* CuInS [Pma2]: rVV10 formation energy -0.2 eV/atom
* RuCo2IrSi8 [Pmmm], at 12 GPa: r2SCAN meta-GGA calculated band gap 0.0 eV
* osbornite (titanium nitride): DFT (PBEsol) bulk modulus 304 GPa; vs experiment: bulk modulus = 292 GPa
* Zn5MgS6 [Cm], [001] axis strained uniaxially by +1%: DFT (PBE) volume 21 Å³/atom
* Ti3HfO8 [P2], [001] axis strained uniaxially by -1%: DFT (PBEsol) calculated band gap 2.8 eV
* Be2LiBO3F2 [R32]: r2SCAN+D3(BJ) (remark: doubtful) hole mass (harmonic mean over directions) 2.051 m_e
* Cd3SSeTe [Cm]: HSE06 hybrid DFT calculated smallest direct gap 0.835 eV
* MgSnO2 [P4mm]: HSE06@PBE calculated smallest direct gap 2.786 eV
* titanium (Ti) [P6/mmm], under 4 GPa: GFN1-xTB (tight binding) (remark: without LO-TO splitting) highest zone-center phonon frequency 294 cm-1
* SnGe2SiO8 [P3]: DFT (PBE) hole mass (harmonic mean over directions) 2.829 m_e
* AuTlS2 [P63/mmc]: AM05 calculated band gap 0.0 eV
* Zn2SSe [Cm]: r2SCAN meta-GGA volume 21 Å³/atom
* Pb4SSe2Te [Pm]: rev-vdW-DF2 volume 30 Å³/atom
* double perovskite MnCoSm2O6: PBE+U formation energy -2.8 eV/atom
* GeSi5N8 [Pm]: DFT (PBEsol) shortest distance from Ge to its first shell of neighbours 1.800 Å, longest distance from Ge to its first shell of neighbours 1.834 Å
* V3HfO8 [Immm]: DFT (PBE) density of states within about 0.4 eV of the Fermi level 0.484 states/eV per atom, spin polarisation near the Fermi level 95.18 %
* wurtzite beryllium oxide [P63mc]: revPBE+D3(BJ) volume 7 Å³/atom; vs experiment: volume = 6.90 Å³/atom (diffraction)
* YSc2F9 [Cmmm]: DFT (PBEsol) shear modulus (Hill average) 36.83 GPa, Young's modulus (Hill average) 97.04 GPa, Poisson's ratio (Hill average) 0.318, longitudinal speed of sound in a polycrystal 7.079 km/s, transverse speed of sound in a polycrystal 3.661 km/s
* normal spinel magnesium orthotitanate [Fd-3m]: HSE06 hybrid DFT calculated smallest direct gap 6.305 eV
* 3R-WS2 [R3m]: PBE0@PBE calculated smallest direct gap 3.165 eV; vs experiment: smallest direct gap = 2.06 eV (3R, 77 K, A exciton transition energy, exciton binding not added)
* cubic perovskite STO: DFT (PBE) volume 12 Å³/atom; vs experiment: volume = 11.91 Å³/atom (diffraction)
* MoW [Cmmm]: r2SCAN meta-GGA (remark: doubtful: it includes the strain energy of another functional's geometry) formation energy 0.0 eV/atom
* GaAl2N3 [P3m1]: GLLB-SC hole mass (harmonic mean over directions) 0.753 m_e
* ReTiS4 [P-6m2]: PBE+D3(BJ) formation energy -0.8 eV/atom